Computed values

Formula  Symmetry  System  Method  Remark  Result  measured
thortveitite (Sc2Si2O7)  C2/m  -  r2SCAN+rVV10  -  V/N 11.4 Å3/atom  volume = 11.47 Å³/atom (diffraction)
chalcopyrite silver aluminum disulfide  -  -  HSE06  -  theoretical minimum direct band gap 2.847 eV  band gap = 3.13 eV (chalcopyrite)
Ba3OS2  P-3m1, No. 164  +1.6% uniaxial strain along [1-100]  PBEsol  -  V/N 27.7 Å3/atom  -
In4AlPAs4  Imm2, No. 44  at 4.5 GPa  PBEsol  without LO-TO splitting  highest optical phonon frequency at Γ 366 cm^-1  -
α-Zr2N2S  -  -1.6% uniaxial strain along [0001]  PBEsol  -  V/N 14.1 Å3/atom  unstrained Zr2N2S (P-3m1): volume = 14.43 Å³/atom (diffraction)
CuInAl3GaO8  R3m, No. 160  -  r2SCAN+D3(BJ)  doubtful: it includes the strain energy of another functional's geometry  formation energy from the elements -2.46 eV/atom  -
Sr4ZnTl  P4/mmm, No. 123  -  HSE06  -  V/N 40.2 Å3/atom  -
stibnite Sb2S3  Pnma  +4.5% biaxial strain in the (001) plane  r2SCAN+D4  -  V/N 26.3 Å3/atom  unstrained Sb2S3 (Pnma): volume = 24.41 Å³/atom (diffraction)
SrCdSi  P63/mmc, No. 194  -  PBEsol  -  electronic density of states near the Fermi level (within about 0.2 eV) 0.218 states/eV per atom; Hill-averaged shear modulus G_H 33.92 GPa; VRH Young's modulus 82.15 GPa; elastic constant C11 121.8 GPa; elastic constant C12 33.63 GPa; elastic constant C13 27.89 GPa  -
Na2YBiO4  P2/m, No. 10  at 7.5 GPa  GW (G₀W₀@LDA)  -  theoretical electronic band gap 3.62 eV  -
Rb2RuClBr5  I4mm  -  PET-OMat-S (machine-learned potential)  -  bulk modulus B 10 GPa  -
In2Ga6Se7S  P3m1, No. 156  +1% biaxial strain in the (0001) plane, other dimensions held  r2SCAN+D3(BJ)  -  theoretical electronic band gap 1.01 eV  -